First-principles data

Task: estimate the r2SCAN result for Ba8Ru7O24 in P3m1 (remark: the magnetic order is undecided).
Answer: max. atomic moment 1.34 μB, μ$_{0M}$ 0.00 T and energy of the lowest non-ferromagnetic order relative to the ferromagnetic state -40 meV per magnetic atom

Task: estimate the r²SCAN+rVV10 result for GdHg$_{11}$PSe$_{4}$S$_{7}$ in Pc (remark: the magnetic order is undecided).
Answer: max. atomic moment 6.97 μB, μ$_{0M}$ 0.00 T and energy of the lowest non-ferromagnetic order relative to the ferromagnetic state 0.0 meV per magnetic atom

Task: estimate the r2SCAN result for GaTiV2N2 in P63/mmc.
Answer: max. atomic moment 1.07 μB, μ$_{0M}$ 0.00 T, magnitude of the spin polarisation of the Fermi-level density of states 0.00 % and energy of the lowest non-ferromagnetic order relative to the ferromagnetic state -83 meV per magnetic atom

Task: estimate the r2SCAN result for MnCoNi$_{3}$Pt$_{4}$ in Cm.
Answer: max. atomic moment 3.79 μB, μ$_{0M}$ 0.92 T, magnitude of the spin polarisation of the Fermi-level density of states 48 % and energy of the lowest non-ferromagnetic order relative to the ferromagnetic state 18 meV per magnetic atom

Task: estimate the r2SCAN result for YTc$_{3}$B$_{2}$ in P6/mmm.
Answer: max. atomic moment 0.55 μB, μ$_{0M}$ 0.00 T, magnitude of the spin polarisation of the Fermi-level density of states 0.00 % and energy of the lowest non-ferromagnetic order relative to the ferromagnetic state -23.8 meV per magnetic atom

Experimentally, Nd2Ir2O7 (pyrochlore, Fd-3m) has an ordered moment of 2.4 μB (powder, for Nd, neutron scattering).
Q: What does r2SCAN give for neodymium iridate in P2$_{1}$ (remark: 4f moments left out; the magnetic order is undecided)?
A: The max. atomic moment is 0.57 μB, the μ$_{0M}$ is 0.17 T, the magnitude of the spin polarisation of the Fermi-level density of states is 95 % and the energy of the lowest non-ferromagnetic order relative to the ferromagnetic state is 1 meV per magnetic atom.

Q: What does HSE06 give for Lu$_{3}$GeV$_{7}$WO$_{24}$ in P1 (remark: the magnetic order is undecided)?
A: The max. atomic moment is 0.74 μB, the μ$_{0M}$ is 0.17 T and the energy of the lowest non-ferromagnetic order relative to the ferromagnetic state is -0.3 meV per magnetic atom.

Q: What does r2SCAN give for Ca$_{3}$IrO$_{6}$ in R-3?
A: The max. atomic moment is 1.21 μB, the μ$_{0M}$ is 0.00 T and the energy of the lowest non-ferromagnetic order relative to the ferromagnetic state is -23 meV per magnetic atom.

Q: What does PBEsol give for Y11Ga20TiO48 in F222 (remark: the magnetic order is undecided)?
A: The max. atomic moment is 0.73 μB, the μ$_{0M}$ is 0.01 T and the energy of the lowest non-ferromagnetic order relative to the ferromagnetic state is 0.0 meV per magnetic atom.

Q: What does r²SCAN+rVV10 give for monoclinic vanadium ditelluride (remark: the magnetic order is undecided)?
A: The max. atomic moment is 1.78 μB, the μ$_{0M}$ is 0.22 T, the magnitude of the spin polarisation of the Fermi-level density of states is 50 % and the energy of the lowest non-ferromagnetic order relative to the ferromagnetic state is 3 meV per magnetic atom.

Task: estimate the r²SCAN+U result for Fe$_{11}$Cr(CO$_{3}$)$_{12}$ in P-1.
Answer: max. atomic moment 3.50 μB, μ$_{0M}$ 0.00 T and energy of the lowest non-ferromagnetic order relative to the ferromagnetic state -8 meV per magnetic atom

Q: What does r2SCAN give for Ni$_{2}$CoO$_{6}$ in Pnnm?
A: The max. atomic moment is 0.64 μB, the μ$_{0M}$ is 0.15 T, the magnitude of the spin polarisation of the Fermi-level density of states is 94 % and the energy of the lowest non-ferromagnetic order relative to the ferromagnetic state is 13 meV per magnetic atom.